Formula	Space group	Case	lab value	Theory	Remark	Result
LaMnZn2	No. 123	-2.25% biaxial strain parallel to (001), zero out-of-plane strain	-	SevenNet-l3i5 (machine-learned potential)	-	E_strain 6.529 meV per atom; mean in-plane stress (negative in compression) -2.557 GPa
TaCo	P-6m2	-	-	r2SCAN	-	density of electronic states g(E) within roughly 0.2 eV on either side of the Fermi level 0.931 states/eV per atom; average v_F 3.309 10⁵ m/s; spin polarisation of the electronic states near the Fermi level -27.55 %; maximum local spin moment 1.248 μB
Li6F5Br	P2/m	at 2 GPa	-	PBE	-	maximum distance from Li to its first-shell neighbors 2.287 Å; change in cell volume -4.859 %
cubic perovskite YAlO3	No. 221	-	-	PBE	-	wavenumber of the lowest-lying optical phonon at the Brillouin zone centre (negative if imaginary) -100.8 1/cm
GeSi2N4	No. 9	-3% biaxial strain parallel to (001), zero out-of-plane strain	-	GFN1-xTB (tight binding)	-	electron effective mass m* 0.86 m0
RbLiH2O2	Pm	-	-	PBE0@PBE	-	calculated band gap 5.5 eV
Cu2Co3	P-3m1	-	-	PBE	-	formation enthalpy 0.6 eV atom⁻¹
GaAl3O6	No. 146	-2% strain applied along the [0001] axis	-	AM05	doubtful: it includes the strain energy of another functional's geometry	E_strain 0.004 meV per atom
Ta2NbAsO10	No. 6	at 5 GPa	-	PBE	-	calculated band gap 0.2 eV
Mg2GeSiN4	Pc	-0.8% uniaxial strain along [100]	-	PBEsol	-	electron effective mass m* 0.30 m0
BaCaZr2O6	Imm2	-	-	MACE-MPA-0 (machine-learned potential)	-	formation enthalpy -3.4 eV atom⁻¹
zincblende HfN	-	-	HfN (Fm-3m): volume = 11.53 Å³/atom (diffraction)	PET-MAD-S 1.6 (machine-learned potential)	-	average volume per atom 15 A^3/atom
TiWCN	P3m1	-	-	LDA	-	calculated band gap 0.0 eV
perovskite KNiF3	Pm-3m	+0.8% biaxial strain in the (001) plane	unstrained KNiF3 (cubic perovskite, Pm-3m): band gap = 6.2 eV (approximate value)	RPBE	doubtful	calculated band gap 0.0 eV
Cd5SnO6	-	free-standing 2D crystal	-	HSE06@PBE	doubtful	ionization potential (IP) 5.0 eV
cubic BaTiO3	-	+2.4% biaxial strain parallel to (001), zero out-of-plane strain	unstrained BaTiO3 (Pm-3m): band gap = 3.41 eV (thermal gap from high-temperature equilibrium conductivity (above 600 C), conductivity minimum vs PO2)	PW91	-	calculated lowest direct band-gap energy E_dir 1.779 eV